DFT results

| compound | symmetry | system | lab value | functional | remark | calculated band-gap energy [eV] |
|---|---|---|---|---|---|---|
| CoAgK$_{2}$F$_{6}$ | Fm$\bar{3}$m | - | - | DFT-HSE06 | - | 3.60 |
| YBiBr6 | R3 | - | - | DFT-PBE | - | 3.69 |
| V2ClF3 | R-3m | - | - | DFT-r2SCAN | - | 2.36 |
| Ca$_{2}$PBr | R$\bar{3}$m | - | - | DFT-HSE06 | - | 2.30 |
| RbPF$_{6}$ | P6$_{3}$mc | - | - | an optimally tuned hybrid with spin-orbit coupling | - | 14.66 |
| ScMgAg | P4/nmm | no spin | - | DFT-r2SCAN | - | 0.00 |
| RbInH2 | Cmcm | - | - | r²SCANh | - | 1.61 |
| I5Br2Cl | P1 | - | - | DFT-HSE06 | - | 1.96 |
| Fe$_{2}$ThSi$_{2}$ | I4/mmm | - | - | DFT-r2SCAN | - | 0.00 |
| MgPo | F$\bar{4}$3m | - | - | HSEsol | - | 1.82 |
| Ba3GaS4Cl | Pnma | - | - | DFT-HSE06 | - | 4.19 |
| RbKNaSb | F-43m | - | - | DFT-HSE06 | - | 1.44 |
| FeCoCa$_{2}$O$_{6}$ | R$\bar{3}$ | - | - | r²SCAN+U | - | 0.16 |
| NaClO$_{4}$ | I4$_{1}$/a | - | - | DFT-HSE06 | - | 7.47 |
| V$_{2}$Nb$_{2}$SrO$_{11}$ | Cm | - | band gap = 2.01 eV (powder, UV-vis diffuse reflectance) | DFT-HSE06 | - | 3.70 |
| Fe$_{7}$As | C2/m | - | - | DFT-r2SCAN | - | 0.00 |
| PaO$_{2}$I | P$\bar{3}$m1 | - | - | r²SCAN+rVV10 | - | 0.95 |
| Ac2ZrSeS4 | Pmc21 | - | - | r²SCAN+rVV10 | - | 0.53 |
| VBO$_{4}$ | I$\bar{4}$ | - | - | DFT-HSE06 | - | 4.50 |
| CdPb$_{2}$F$_{6}$ | P$\bar{6}$2m | - | - | DFT-HSE06 | - | 4.09 |
| Ag3F2 | P63/mcm | - | - | DFT-HSE06 | - | 0.00 |
| TaZr$_{2}$B$_{6}$ | P6/mmm | - | - | DFT-PBE | - | 0.00 |
| ZrBa$_{2}$GeO$_{6}$ | Fm$\bar{3}$m | - | - | DFT-HSE06 | - | 5.68 |
| Tm2O3 | C2/m | - | Tm2O3 (Ia-3): band gap = 5.4 eV (optical edge) | DFT-HSE06 | 4f levels left out | 5.78 |